{"compound": "NbYBa2O6", "space_group": "I4/m", "method": "r2SCAN meta-GGA", "highest zone-centre vibrational wavenumber excluding the longitudinal-optical (LO) shift [cm⁻¹]": 793, "position of the strongest Raman peak between 120 and 400 cm⁻¹ [cm⁻¹]": 376, "Raman efficiency of the most intense line between 120 and 400 cm⁻¹ [10⁻⁹ per cm and steradian]": 47.0, "total Raman scattering efficiency in the 120–400 cm⁻¹ range (excluding LO modes) [10⁻⁹ per cm and steradian]": 110.6, "integrated intensity of the strongest Raman peak between 120 and 400 cm⁻¹ relative to the whole spectrum [%]": 15, "observed": "NbYBa2O6 (Fm-3m): highest zone-centre phonon = 806 cm⁻¹ (powder, Raman)"}